ZnS in P6422; HSE06@PBE; computed E_g (direct) 2.575 eV [experiment: ZnS (β, F-43m): band gap 3.6 eV (0 K)]
ordered In2S2.5Se0.5 in C2, under biaxial strain of +1.6% in the (010) plane; r²SCAN+D4; computed E_g (direct) 0.521 eV
ordered AlP0.5As0.5 in P3m1, under biaxial strain of +2% in the (0001) plane; HSE06@PBE; computed E_g (direct) 2.282 eV
M-type lutetium orthotantalate; PBE; computed E_g (direct) 4.176 eV
ordered Hf0.5Zr0.5S2, nanosheet, +2% in-plane uniaxial strain perpendicular to the shortest lattice vector; PBE0@PBE; computed E_g (direct) 2.922 eV
rutile hafnium(IV) oxide; r²SCAN; computed E_g (direct) 4.444 eV [experiment: HfO2 (monoclinic, P21/c): smallest direct gap 5.61 eV (powder, 300 K, diffuse reflectance)]
GeBi3SbS7 in P3m1, under biaxial strain of -1% in the (0001) plane; HSE06@PBE; computed E_g (direct) 0.995 eV
GaP (gallium monophosphide), under biaxial strain of -1% in the (001) plane; HSE06@PBE; computed E_g (direct) 2.521 eV [experiment: unstrained GaP (F-43m): smallest direct gap 2.8 eV]
Ca3Zn2O5 in R-3m; PBEsol; computed E_g (direct) 2.941 eV
Li8SnO6 (octalithium stannate) in R-3; PBE+U; computed E_g (direct) 3.494 eV
P4S5 (tetraphosphorus pentasulfide) in P21/m, under an applied pressure of 1 GPa; HSE06; computed E_g (direct) 3.156 eV
Cd4SeTe3 in Cm, -1.2% biaxial strain in the (100) plane; PBE; computed E_g (direct) 0.417 eV